According to DFT-LDA, a 2D form of Sb2SeS2 has a calculated Eg of 0.60 eV.

At the r2SCAN meta-GGA level, a neutral Si-on-Ge antisite in GeSi9 (R3m) (40-atom cell, Ge-rich) shows a formation enthalpy of -0.06 eV.

According to DFT (PBEsol), a neutral Pd vacancy in K2PdH4 (I4/mmm) (35-atom cell) has an average outward relaxation of the first-neighbor shell around the defect of 0.720 Å and a maximum host-atom displacement of 1.611 Å.

At the DFT (PBEsol) level, a (100) slab of orthorhombic TaNi3 (Pmmn, orthorhombic) (4.2 Å film) shows a density of electronic states g(E) within roughly 0.2 eV on either side of the Fermi level of 0.736 states/eV per atom.

At the HSEsol level, a (11-20) slab of trigonal ZnSnAs2 (P3m1, trigonal) (4.2 Å film) shows an electron affinity of 3.92 eV.

According to DFT (PBE), the point defect Cl_Te in rhombohedral ZnTe (R3m, rhombohedral) (under +2% of biaxial strain in the (111) plane, 6.25% Cl) has a lattice parameter a of 4.458 Å, a c lattice constant of 10.50 Å, a mean dopant-site bond length (CN = 4) of 2.826 Å and a lattice volume change on a per-atom basis of -0.402 %.

According to DFT (PBE), a (110) slab of cubic MoNiSi (F-43m, cubic) (7.9 Å film) has an average nearest-neighbour interatomic distance of 2.384 Å, a slab thickness between the outermost nuclei of 5.951 Å and a shortest nearest-neighbor distance of 2.331 Å.

At the r²SCAN+rVV10 level, the point defect Si_In in tetragonal InGa2P3 (I-4m2, tetragonal) (1 in 5) shows a calculated maximum bandgap in the neighbourhood of the Fermi energy of 1.816 eV and a calculated HOMO-LUMO gap of 0.000 eV.

At the DFT (PBE) level, orthorhombic ordered NaAuTe0.5Se0.5 (Amm2, orthorhombic) shows an E_f of -0.52 eV per atom.

According to HSE06 hybrid DFT, Cd2STe (R3m) has a calculated maximum bandgap in the neighbourhood of the Fermi energy of 1.026 eV and a calculated HOMO-LUMO gap of 1.026 eV.

At the DFT (PBE) level, rhombohedral ordered Sn0.1Ge0.7Si0.2 (R3m, rhombohedral) shows a density of electronic states g(E) within roughly 0.4 eV on either side of the Fermi level of 0.063 states/eV per atom.

At the DFT (PBEsol) level, the point defect C_N (next to 3 Ge) in rhombohedral Hf3Ge3N8 (R3, rhombohedral) (1 in 16) shows a calculated maximum bandgap in the neighbourhood of the Fermi energy of 0.665 eV and a calculated HOMO-LUMO gap of 0.665 eV.

According to DFT (PBE), the point defect Bi_Ge in monoclinic GeSiN2O (Cm, monoclinic) (25% Bi) has a lattice parameter a of 5.673 Å, a length of lattice vector b of 9.396 Å, a c lattice constant of 5.099 Å, a mean dopant-site bond length (CN = 4) of 2.185 Å and a lattice volume change on a per-atom basis of 3.637 %.

At the DFT (PBEsol) level, orthorhombic NbMoIr2Si2 (Pmc21, orthorhombic) shows a calculated Eg of 0.00 eV.

At the DFT-LDA level, a (10-10) slab of wurtzite InSb (8.0 Å film) shows a calculated Eg of 0.68 eV. Experiment gives bulk InSb (sphalerite, F-43m) a band gap of 0.18 eV (at Γ).

According to r2SCAN meta-GGA, Nb2W2S3Se5 (P3m1) (remark: doubtful) has a density of electronic states g(E) within roughly 0.4 eV on either side of the Fermi level of 0.349 states/eV per atom.

At the r2SCAN meta-GGA level, a 2D form of 3R-MoSSe (1 layer) (remark: doubtful) shows an electron affinity of 4.46 eV.

At the r2SCAN meta-GGA level, the point defect V_C^{×} (site 1 of 3) in rhombohedral Zr4WC5 (R-3m, rhombohedral) (30-atom cell) shows a density of electronic states g(E) within roughly 0.4 eV on either side of the Fermi level of 0.242 states/eV per atom.

At the r2SCAN meta-GGA level, orthorhombic NbWMo2 (Cmm2, orthorhombic) shows a calculated Eg of 0.00 eV.

At the r2SCAN meta-GGA level, a (001) slab of alpha-cristobalite GeO2 (7.2 Å film) shows a calculated Eg (direct) of 2.747 eV. Experimentally, bulk GeO2 (rutile, P42/mnm) has a band gap of 4.68 eV (10 K, optical absorption).

According to DFT (PBEsol), a 2D form of 3R-MoS2 (2 layers) (remark: doubtful) has an electron affinity of 4.39 eV. Experiment gives MoS2 (P63/mmc) an electron affinity of 4 eV.

At the DFT (PBEsol) level, the point defect V_S^{×} (site 1 of 2) in a sheet of As2S3 (30-atom cell) shows an electron affinity of 4.12 eV.

According to DFT (PBEsol), orthorhombic GeScBiSe2Te2 (Pmm2, orthorhombic) (remark: doubtful) has a density of electronic states g(E) within roughly 0.4 eV on either side of the Fermi level of 0.137 states/eV per atom.

According to DFT (PBE), monoclinic In2Si2O7 (C2/m, monoclinic) has a volume of 12.5 Å^3/atom. When it is measured, the volume is 11.89 Å³/atom (300 K, diffraction).

According to r2SCAN meta-GGA, a 2D form of rhombohedral GeCrTe3 (R-3, rhombohedral) (2 layers) has a harmonic average of the effective mass of holes over crystal directions of 0.256 m_0 and a maximum spin magnetic moment on a single atom of 3.272 μB.

At the r2SCAN meta-GGA level, orthorhombic ordered W0.5Mo0.5SO (Cmmm, orthorhombic) (remark: doubtful: the cell and its end members may not have kept one structure) shows a mixing energy relative to WMoO4 and WMoS4 in the Cmmm structure of 139.9 meV per atom.

At the r²SCAN+rVV10 level, CdTeMoO6 (P-421m) shows a calculated Eg (direct) of 3.514 eV. When CdTeMoO6 (P-421m) is measured, the band gap is 3.59 eV (tetragonal).

According to DFT (PBE), monoclinic Hf2TiSnO8 (P2, monoclinic) has a crystallographic density Dx of 6.594 g/cm³, an average nearest-neighbour interatomic distance of 2.020 Å, a lattice parameter a of 5.589 Å, a length of lattice vector b of 5.594 Å, a c lattice constant of 5.941 Å and a ∠(a, c) of the conventional cell of 117.9 degrees.

At the PBE+D3(BJ) level, the point defect Ge_B in calcite LuBO3 (R-3c, rhombohedral) (1 in 6) shows a calculated maximum bandgap in the neighbourhood of the Fermi energy of 2.196 eV and a calculated HOMO-LUMO gap of 0.729 eV.

According to DFT (PBEsol), a neutral Zr vacancy in ZrTiSi4 (Amm2) (30-atom cell, from the pure elements) has a formation enthalpy of 3.74 eV.

According to DFT (PBEsol), trigonal ordered Hg0.5Zn0.5S (P3m1, trigonal) has a calculated maximum bandgap in the neighbourhood of the Fermi energy of 0.386 eV and a calculated HOMO-LUMO gap of 0.386 eV.

At the SevenNet-l3i5 (machine-learned potential) level, monoclinic ordered Ga0.75Al0.25N (C2/m, monoclinic) shows a B0 of 222 GPa.